DFT results

Task: estimate the HSE06+D3 result for Ga2IBr [C2/m] (-2.4% biaxial strain in the (001) plane).
Answer: maximum distance from Br to its first-shell neighbors 2.551 Å and relative change in the (001) interplanar spacing 3.214 %

Q: What does PBEsol give for Pb2MoTi3 [Cmmm, #65]?
A: The electronic density of states near the Fermi level (within about 0.2 eV) is 0.804 states/eV per atom, the VRH shear modulus G is 52.30 GPa, the E_VRH is 137.9 GPa, the Poisson's ratio (Hill) is 0.318, the speed of sound (longitudinal, polycrystalline) is 4.432 km s⁻¹ and the speed of sound (shear waves, polycrystal) is 2.288 km s⁻¹.

Task: estimate the MACE-MPA-0 (machine-learned potential) result for Cu5MnP [P4/mmm, #123].
Answer: formation energy per atom 0.05 eV/atom

Task: estimate the optB88-vdW result for Co2NiIrAl4 [Pmm2].
Answer: electronic density of states near the Fermi level (within about 0.2 eV) 0.516 states/eV per atom, electron spin polarization in an energy window around EF 7.60 % and largest single-site spin moment (m_max) 0.393 μ_B

Q: What does MS-B86bl give for Fe3Nb [Pm-3m, #221]?
A: The electronic density of states near the Fermi level (within about 0.2 eV) is 0.655 states/eV per atom, the mean Fermi speed is 3.842 10⁵ m/s, the electron spin polarization in an energy window around EF is -36.73 % and the largest single-site spin moment (m_max) is 1.049 μ_B.

Q: What does r2SCAN give for famatinite Cu3SbS4 (+0.8% uniaxial deformation along [110])?
A: The volume per atom is 19.4 A^3/atom.
Experimentally, unstrained Cu3SbS4 (I-42m) has a volume of 19.55 Å³/atom (diffraction).

Task: estimate the HSE06 result for LuBiH2O2S2 [Pm].
Answer: formation energy per atom -1.46 eV/atom

Q: What does r2SCAN give for ZnPbTe2 [C2/m, #12]?
A: The formation energy per atom is -0.37 eV/atom.

Task: estimate the HSE06+D3 result for NOClF4 [I4cm, #108] (at 2 gigapascals).
Answer: relative volume variation -7.211 %

Q: What does MACE-MPA-0 (machine-learned potential) give for InLa3Mg2 [Cmmm, #65]?
A: The B0 is 42 GPa.

Q: What does MACE-MPA-0 (machine-learned potential) give for V7Rh [I4/mmm] (-1% biaxial strain in the (001) plane)?
A: The E_strained − E_unstrained is 2.657 meV per atom and the mean in-plane stress (negative in compression) is -3.185 GPa.

Q: What does HSE06 give for ThS2 [P4/nmm]?
A: The volume per atom is 22.8 A^3/atom.
In the lab, ThS2 (Pnma) shows a volume of 22.25 Å³/atom (diffraction).

Q: What does GW (G₀W₀@r2SCAN) give for YAuOS [Cmme] (+1% biaxial strain in the (001) plane)?
A: The calculated band gap is 0.97 eV.

Task: estimate the PBEsol result for CuAu-ordered InGaP2 [P-4m2] (remark: doubtful).
Answer: average electronic part of the relative permittivity 11.37 and mean long-wavelength refractive index 3.372

Task: estimate the rVV10 result for C4H5N3Se5 [P-1, #2].
Answer: lowest ω_opt(Γ) (< 0 if imaginary) 28.31 cm⁻¹

Q: What does r2SCAN give for K2NiF4-type Ca2SiO4 [I4/mmm, #139]?
A: The B0 is 172 GPa.
Measurements on Ca2SiO4 (P21/c) find a bulk modulus of 103 GPa (powder).